Computed values

Q: What does RPBE give for ZrNiIr (Imma) (slab: large) (remark: +3.65 eV and +2.92 eV on other faces)?
A: The RPBE adsorption energy difference E<sub>ads</sub>(C) − E<sub>ads</sub>(O) is 2.961 eV.

Q: What does DFT (r2SCAN) give for a neutral vacancy on the sulfur sublattice (V<sub>S</sub>) in orthorhombic AgInS<sub>2</sub> (S-rich conditions)?
A: The formation energy is 2.1 eV.

Q: What does hybrid DFT (HSE06) give for CeCuGeH (P-3m1)?
A: The magnetic moment is 0.0 Bohr magnetons per atom.

Task: estimate the band alignment in G0W0 (on r2SCAN's bands) result for the (100) face of ordered Ba<sub>0.75</sub>Ca<sub>0.25</sub>ZrO<sub>3</sub> (I4mm) (remark: from the mean of two faces 1.5 eV apart).
Answer: G0W0 ionization potential 5.91 eV and depth of the G0W0 conduction band minimum below the vacuum level at the most stable surface 0.66 eV

Task: estimate the r2SCAN with spin-orbit coupling result for HfOS (P2<sub>1</sub>3).
Answer: spin-orbit split-off energy Δ<sub>SO</sub> (r2SCAN) 0.204 eV, VB-edge spin splitting Δ<sub>v</sub> from r2SCAN 0.000 meV, conduction-band-edge spin splitting calculated with r²SCAN 74 meV and valley splitting at the valence band maximum (r2SCAN) 0.000 meV

Task: estimate the hybrid DFT (HSE06) result for In<sub>5</sub>P<sub>3</sub>Te<sub>3</sub> (Cm).
Answer: V/N 30 Å³/atom

Experiment gives CoCO3 (R-3c) a volume of 9.37 Å³/atom (diffraction).
Task: estimate the r2SCAN+U result for CoCO3 (R-3c).
Answer: V/N 9 Å³/atom

Task: estimate the DFT (r2SCAN) result for a neutral Ga vacancy in MgGa2GeN4 (I-42m) (Ga-rich).
Answer: formation energy 7.4 eV

Q: What does r2SCAN+U+rVV10 give for cryolite-type Na<sub>3</sub>CuF<sub>6</sub>?
A: The theoretical E<sub>g</sub> is 2.6 eV.

Task: estimate the DFT (r2SCAN) result for the (10-10) face of ZnTi<sub>3</sub>N<sub>2</sub> (P6<sub>3</sub>/mmc).
Answer: r2SCAN energy change on adsorption of H<sub>2</sub>O without dissociation -0.89 eV

Q: What does r2SCAN+U+rVV10 give for the (100) face of NaGdTiO<sub>4</sub> (Pbcm) (remark: the crystal distorts in a learned potential)?
A: The EA (semi-local DFT) is 1.85 eV and the semi-local DFT ionization potential (IP) is 5.11 eV.

Task: estimate the r2SCAN, against HSE06's band edges result for a fluorine interstitial (F<sub>i</sub>) in beta-Y<sub>2</sub>Si<sub>2</sub>O<sub>7</sub>.
Answer: deepest defect transition level, from the nearer of the VBM and CBM 1.60 eV and E<sub>A</sub> − E<sub>V</sub> 1.60 eV

Q: What does DFT (r2SCAN) give for magnesium cadmium tungsten oxide (Mg2CdWO6) (P2_1)?
A: The theoretical density is 6.77 g/cc, the energy relative to competing phases is 51 meV atom⁻¹ and the E<sub>coh</sub> is 5.34 eV atom⁻¹.

Task: estimate the DFT (r2SCAN) result for the (001) surface of Mn7GeN2 (P4/mmm).
Answer: surface formation energy 1.1 J m-2

Q: What does the study of a defect (r2SCAN, against HSE06's band edges) give for interstitial Ni in Al2SbP (I-42d)?
A: The defect formation energy at mid-gap under the most favorable growth conditions is 1.77 eV and the midgap interstitial formation energy E<sub>form</sub> relative to the elemental phase is 0.96 eV.

Q: What does DFT (r2SCAN) give for Nb<sub>2</sub>Si (I4/mcm)?
A: The theoretical density is 7.26 g/cc, the energy relative to competing phases is 25 meV atom⁻¹, the E<sub>coh</sub> is 6.47 eV atom⁻¹ and the electronic density of states at the Fermi level N(E<sub>F</sub>) is 0.60 per eV per atom.

Q: What does r2SCAN, against HSE06's band edges give for an iron interstitial (Fe<sub>i</sub>) in MgB<sub>7</sub> (Imma)?
A: The donor level below the CBM is 0.82 eV, the E<sub>A</sub> − E<sub>V</sub> is 2.11 eV and the deepest defect transition level, from the nearer of the VBM and CBM is 0.82 eV.

Q: What does DFT (r2SCAN) give for Mg<sub>2</sub>PtGe<sub>2</sub> (C2/m)?
A: The shear modulus of elasticity is 28 GPa and the elastic modulus is 77 GPa.

Q: What does DFT (r2SCAN) give for the (20-1) face of thorutite (ThTi<sub>2</sub>O<sub>6</sub>)?
A: The ionization energy is 7.5 eV.

Q: What does DFT (r2SCAN) give for ScTi<sub>5</sub>N<sub>4</sub> (C2/m)?
A: The H adsorption energy (r2SCAN) is -1.001 eV.

Q: What does DFT (r2SCAN) give for Ca<sub>2</sub>YSbO<sub>6</sub> (P2<sub>1</sub>/c)?
A: The high-frequency dielectric constant ε<sub>∞</sub> (r2SCAN) is 3.70.

Task: estimate the r2SCAN+rVV10 result for Cd<sub>3</sub>SiO<sub>5</sub> (P4/nmm).
Answer: electron effective mass m* 0.29 mₑ

Q: What does DFT (r2SCAN) give for a neutral vacancy on the nitrogen sublattice (V<sub>N</sub>) in Cr<sub>3</sub>GaN (P-4m2)?
A: The change in net spin moment caused by a single vacancy is 0.00 Bohr magnetons.

Q: What does DFT (r2SCAN) give for Al<sub>17</sub>O<sub>21</sub>N<sub>3</sub> (P1)?
A: The compression modulus is 223 GPa.